DFT results

- Se2Cl [No. 12]: rev-vdW-DF2 computed minimum direct band gap 0.884 eV
- TiZrVTe6 [Cm], +1.6% biaxial strain in the (001) plane: rVV10 magnetization M 0.18 μB per atom
- BaSrZr2O6 [No. 44]: GGA-PBEsol computed minimum direct band gap 3.580 eV
- MgHF [No. 129]: HSE06 computed energy gap 2.40 eV
- V2Ru [No. 139]: rMS-RPBEl DOS within ~0.2 eV of EF 0.714 states/eV per atom, Fermi velocity averaged over the Fermi surface 4.187 10⁵ m/s
- ZrCu3S4 [P-43m], -0.5% biaxial strain in the (001) plane: r²SCAN theoretical density 4.026 g/cm3, mean nearest-neighbour (NN) spacing 2.395 Å, shortest Cu nearest-neighbour distance 2.395 Å, distance from Cu to its farthest first-shell neighbor 2.396 Å, lattice strain Δd/d0 of the (001) planes 0.150 %
- C4H8N10O8 [No. 2]: rVV10 V/N 9.7 Å³/atom [measured: volume 9.79 Å³/atom (296 K, diffraction)]
- Ga2AlAs3 [No. 36]: OFR2 computed minimum direct band gap 1.048 eV
- Ca2La2CuAgO8 [No. 38], fixed Ba2La2CuAgO8 cell: BEEF-vdW DOS within ~0.4 eV of EF 0.283 states/eV per atom
- Ba3SrNi4O8 [No. 44]: HSE06 computed minimum direct band gap 2.939 eV
- C15Bi2O15W3 [No. 2], pressure: 1 GPa: r2SCAN+rVV10 cell length a 6.627 Å, b-axis lattice constant 10.47 Å, lattice constant c 16.52 Å, theoretical density 4.232 g/cm3, mean nearest-neighbour (NN) spacing 1.316 Å, shortest O nearest-neighbour distance 1.143 Å [measured: C15Bi2O15W3 (P-1): a = 6.927, b = 10.853, c = 17.25 Å (X-ray diffraction, on the paper's own axes)]
- AgVS2 [No. 194]: MACE-MPA-0 (machine-learned potential) GH 32.18 GPa, E_Hill 81.40 GPa, C11 91.75 GPa, C12 17.74 GPa, C13 42.54 GPa, C33 166.8 GPa
- MnSn6 [No. 63]: GGA-PBEsol magnetization M 0.44 μB per atom
- In2SnAs [No. 194]: GGA-PBEsol ΔEf -0.01 eV/atom
- TaSeS [No. 164]: r2SCAN+D3(BJ) DOS within ~0.4 eV of EF 0.479 states/eV per atom
- Hf2TaTiO8 [C222]: optPBE-vdW DOS within ~0.4 eV of EF 0.334 states/eV per atom, spin polarization near the Fermi level 66.93 %, max. atomic spin moment ms 0.754 Bohr magnetons
- W [No. 66]: r²SCAN theoretical density 18.71 g/cm3, mean nearest-neighbour (NN) spacing 2.700 Å, cell length a 2.743 Å, b-axis lattice constant 5.129 Å, lattice constant c 13.92 Å, avg. NN distance at the W site (10 neighbors) 2.801 Å [measured: W (bcc, Im-3m): density 19.3 g/cm³ (wire)]
- C8H6N2O2Te4 [No. 2], under biaxial strain of -2% in the (010) plane: r²SCAN DOS within ~0.4 eV of EF 0.084 states/eV per atom
- TaMoS4 [No. 187]: r2SCAN+D3(BJ) ΔEf -1.14 eV/atom
- VPO5 [No. 135], uniaxially strained by -1% along [001]: r²SCAN cell length a 9.134 Å, lattice constant c 8.562 Å, theoretical density 3.011 g/cm3, mean nearest-neighbour (NN) spacing 1.538 Å, shortest V nearest-neighbour distance 1.561 Å, distance from V to its farthest first-shell neighbor 1.561 Å [measured: unstrained VPO5 (P42/mbc): a = 9.055, c = 8.608 Å (powder X-ray diffraction)]
- CsZn4P2As [No. 123]: B3LYP V/N 23.9 Å³/atom
- PbGe7SeTe7 [No. 8], uniaxially strained by -4.5% along [100]: GGA-PBEsol (remark: doubtful: the gap is so narrow that the bands may be inverted) hole effective mass mh* harmonically averaged over directions 0.133 m_e
- ScAgSnS4 [Imma]: HSE06 cell length a 7.595 Å, b-axis lattice constant 7.626 Å, lattice constant c 10.78 Å, theoretical density 4.252 g/cm3, mean nearest-neighbour (NN) spacing 2.534 Å
- BaLa2Hg4 [Immm]: HSE06 computed energy gap 0.00 eV